Computed values

| Compound | Symmetry | Theory | Linear birefringence | Refractive index | measured |
|---|---|---|---|---|---|
| Gd$_{2}$InSbO$_{7}$ | Imma, No. 74 | HSE06, on the structure from r²SCAN, of the electrons alone, at long wavelengths | 0.007 | 1.985 | - |
| FeTe$_{6}$O$_{13}$ | R-3, No. 148 | HSE06, on the structure from r²SCAN+U, of the electrons alone, at long wavelengths | 0.124 | 2.156 | - |
| strontium gallium tantalum oxide Sr$_{2}$GaTaO$_{6}$ | I4/m, No. 87 | r²SCANh, of the electrons alone, at long wavelengths | 0.007 | 2.001 | - |
| Co$_{2}$Te$_{3}$O$_{8}$ | C2/c, No. 15 | PBEsol+U, on the structure from r²SCAN+U, of the electrons alone, at long wavelengths | 0.237 | 2.166 | - |
| Mn2SiO4 | Pnma | HSE06, on the structure from r²SCAN+U, of the electrons alone, at long wavelengths | 0.041 | 1.802 | size of the birefringence = 0.0423 (at 589 nm, immersion), refractive index = 1.786 (tephroite, at 589 nm) |
| strontium lead oxide Sr$_{2}$PbO$_{4}$ | Cmce, No. 64 | HSE06, of the electrons alone, at long wavelengths | 0.051 | 1.991 | - |
| CaMoO3 | Pnma | HSE06, on the structure from r²SCAN+U, of the electrons alone, at long wavelengths | 0.146 | 2.573 | - |
| ordered MgGe$_{0.5}$Si$_{0.5}$N$_{2}$ | Pmn2$_{1}$, No. 31 | r²SCANh, of the electrons alone, at long wavelengths | 0.092 | 2.062 | - |
| zircon-type ScVO$_{4}$ | I4$_{1}$/amd, No. 141 | r²SCAN, of the electrons alone, at long wavelengths | 0.188 | 2.160 | - |
| tin tungsten oxide SnWO$_{4}$ | Pnna, No. 52 | r²SCAN, of the electrons alone, at long wavelengths | 0.248 | 2.529 | - |
| Rb$_{2}$Sb$_{4}$S$_{7}$ | P2$_{1}$/c, No. 14 | r²SCAN, of the electrons alone, at long wavelengths | 0.605 | 2.702 | - |
| zinc-blende InP | F-43m | B3LYP, of the electrons alone, at long wavelengths | 0.000 | 3.132 | refractive index = 3.37 |
| monoclinic In$_{2}$Ge$_{2}$O$_{7}$ | - | HSE06, of the electrons alone, at long wavelengths | 0.052 | 1.839 | - |
| strontium tungsten oxide Sr$_{3}$W$_{2}$O$_{9}$ | R-3c, No. 167 | HSE06, of the electrons alone, at long wavelengths | 0.116 | 2.029 | - |
| Na$_{2}$ZnGeO$_{4}$ | Pc, No. 7 | r²SCANh, of the electrons alone, at long wavelengths | 0.023 | 1.662 | - |
| Li$_{2}$ZnGeO$_{4}$ | Pc, No. 7 | r²SCAN, of the electrons alone, at long wavelengths | 0.030 | 1.759 | - |
| strontium magnesium antimonide Sr$_{2}$MgSb$_{2}$ | Cmc2$_{1}$, No. 36 | HSEsol, of the electrons alone, at long wavelengths | 0.068 | 2.881 | - |
| calcium ferrite-type MgAl2O4 | Pnma | r²SCAN, of the electrons alone, at long wavelengths | 0.011 | 1.757 | MgAl2O4 (spinel, Fd-3m): refractive index = 1.719 (at 589 nm, natural mineral) |
| barium tungsten oxide Ba$_{7}$W$_{4}$O$_{19}$ | C2/m, No. 12 | r²SCANh, of the electrons alone, at long wavelengths | 0.092 | 2.037 | - |
| InSe2 | C2/m | r²SCAN, of the electrons alone, at long wavelengths | 0.223 | 3.041 | - |
| barium lanthanum oxide Ba$_{3}$La$_{4}$O$_{9}$ | R3, No. 146 | r²SCAN0, of the electrons alone, at long wavelengths | 0.010 | 1.891 | - |
| Cu$_{2}$MgGeTe$_{4}$ | I-42m, No. 121 | r²SCAN, of the electrons alone, at long wavelengths | 0.329 | 3.554 | - |
| cubic PbZrO3 | Pm-3m | PBE0, of the electrons alone, at long wavelengths | 0.000 | 2.382 | PbZrO3 (Pbam): refractive index = 2.2 (at 589 nm, greatest principal value) |
| BaSnGe$_{3}$O$_{9}$ | P-6c2, No. 188 | r²SCANh, of the electrons alone, at long wavelengths | 0.004 | 1.711 | - |